Within r²SCAN, NaLiAu (space group Pnma) is found to have a ΔEf of -0.34 eV per atom.
Within HSE, LiTm2AsS2 (space group P63/mmc) (remark: 4f levels left out) is found to have a theoretical Eg of 0.95 eV.
Within HSE, BaP3 (space group C2/m) is found to have a theoretical Eg of 1.17 eV.
a La2SbO2(103) slab (space group I4/mmm) was studied in r²SCAN+rVV10, where its specific surface energy equals 0.81 J/m².
Within Quantum ESPRESSO (B86bPBE-XDM), simulated CH3Cl is found to have a lattice energy of 33.0 kJ/mol, a volume per mole of 35.6 cm³/mol and a density ρ of 1.42 g/cc.
The (100) surface of ThTe (space group Fm-3m) was studied in r²SCAN, where its specific surface energy equals 0.49 J/m².
C-face 3C-SiC(111) terminated with 1/3 CN, 1/3 H and 1/3 SiH3 under +0.8% strain was studied in GGA-PBEsol (remark: counted from the hydrogen-terminated face), where its additional surface stress equals -0.849 N/m.
Cd/O co-doped GaSe (Cd: 10^16.6 cm⁻³, O: 10^16 cm⁻³, growth temperature: 750 °C, anion share: 1) was studied in HSE06 defect and phase energies in mass-action equilibrium, where its common logarithm of the solubility per cubic centimeter equals 16.74 and its μ − μ_sat equals -0.0532 eV.
Within our DFT code (PBEsol), Si: silicon with 1 B added and 3 Si removed, in charge state −2, structure d3dc83 is found to have an energy relative to the initial configuration of -1.34 eV.
CaSnSe2 (space group R-3m) was studied in r²SCAN+rVV10, where its net magnetization equals 0.00 Bohr magnetons per atom.
Y2ThCu4 (space group Immm) was studied in r²SCAN, where its volume equals 20.7 Å3/atom.
Within GGA-PBE, the point defect He_i in Nb4VSn2Si (space group I4/mcm) is found to have a binding energy of a single interstitial He atom of -4.09 eV, a change in cell volume induced by one extra helium atom of 9.1 Å^3 and a change in total magnetic moment of the cell on adding one He atom of 0.00 μ_B.
Within r²SCAN, CsRbSn2I5Cl (space group Pmc21) is found to have a volume of 43.9 Å3/atom.
Within HSE06+D3, monoclinic copper germanium sulphide (space group Cc) is found to have a theoretical minimum direct band gap of 1.51 eV, a density ρ of 4.59 g/cc and a ΔE vs. competing phases of -30 meV/atom. When it is measured, the band gap is 1.65 eV (powder, 295 K, quantum-efficiency edge) and the density is 4.36 g/cm³.
Within r²SCAN, Mo2SbSe2 (space group P21/m) is found to have a density ρ of 7.72 g/cc, a ΔE vs. competing phases of 46 meV/atom, a cohesive energy of the solid of 4.19 eV per atom and a density of states at the Fermi level of 0.42 per eV per atom.
K2Au2ZrTe4 (space group P42/mcm) was studied in HSE, where its theoretical Eg equals 1.62 eV.